First-principles data

An isolated sheet of AlPSiS was studied in vdW-DF-cx, where its calculated widest gap near the Fermi level equals 1.945 eV and its calculated gap between filled and empty levels equals 1.945 eV.

Within HSEsol, a Se substitutional on Sn (Se_Sn) in Sn2TiO4 (space group No. 135) (1 out of 8) is found to have a calculated widest gap near the Fermi level of 1.668 eV and a calculated gap between filled and empty levels of 1.668 eV. In the lab, Sn2TiO4 (P42/mbc) shows an optical gap of 1.5 eV (roughly, the onset of the photovoltage, at an unstated temperature, by surface photovoltage spectroscopy, on a powder).

Al2TaNbO8 (space group No. 8) was studied in GW (G0W0@r²SCAN), where its calculated widest gap near the Fermi level equals 5.977 eV and its calculated gap between filled and empty levels equals 5.977 eV.

Within HSE06, Rb5SrK2Zn4Ge4 (space group No. 1) (intermediate pair) (remark: doubtful) is found to have a calculated widest gap near the Fermi level of 0.458 eV.

SrHF (space group No. 129) was studied in r2SCAN, where its calculated widest gap near the Fermi level equals 3.264 eV and its calculated gap between filled and empty levels equals 3.264 eV.

An Au substitutional on vanadium (Au_V) in Mg3V2O8 (space group No. 64) (1 out of 4) was studied in HISS (remark: doubtful: the moment doesn't fit the electron count, so bands are partly filled on this k-mesh), where its calculated widest gap near the Fermi level equals 1.723 eV, its calculated gap between filled and empty levels equals 0.000 eV, its net spin moment of the cell equals 1 μB and its largest spin moment on one atom equals 0.407 μB. In the lab, undoped Mg3V2O8 (Cmce) shows an optical gap of 3.85 eV (fundamental absorption boundary, optical absorption).

red lead (Pb3O4) was studied in DD-r²SCANH, where its calculated widest gap near the Fermi level equals 2.692 eV and its calculated gap between filled and empty levels equals 2.692 eV. When it is measured, the band gap is 2.25 eV (red lead).

Within SCAN+rVV10, a neutral missing O atom (v_O) (3-fold site) in Ba2BiNbO6 (space group No. 146) (supercell of 30 atoms) is found to have a calculated widest gap near the Fermi level of 1.863 eV and a calculated gap between filled and empty levels of 1.863 eV. Experimentally, Ba2BiNbO6 (double perovskite, R-3) has a band gap of 2.8 eV (film, 300 K, UV-vis-NIR absorption).

Within DD-r²SCANH, a neutral H interstitial in AgBiW2O8 (space group C2/m) (24-atom cell) (remark: doubtful) is found to have a calculated widest gap near the Fermi level of 2.345 eV.

Within HSE06, a Re substitutional on Cu (Re_Cu) (site 1 of 2) in kesterite Cu2ZnSnSe4 (1 out of 10) is found to have a calculated widest gap near the Fermi level of 0.464 eV and a calculated gap between filled and empty levels of 0.000 eV. As measured, undoped Cu2ZnSnSe4 (I-4) has a band gap of 1.0 eV.

Within GW (G0W0@r²SCAN), a Cl substitutional on S (Cl_S) in WMoSSe3 (space group No. 25) (1 out of 8) is found to have a calculated widest gap near the Fermi level of 0.591 eV.

Within DD-r²SCANH, SrY2O4 (space group No. 141) is found to have a calculated widest gap near the Fermi level of 6.612 eV and a calculated gap between filled and empty levels of 6.612 eV. Measurements on SrY2O4 (Pnma) find a band gap of 6.1 eV (vacuum-ultraviolet reflectance).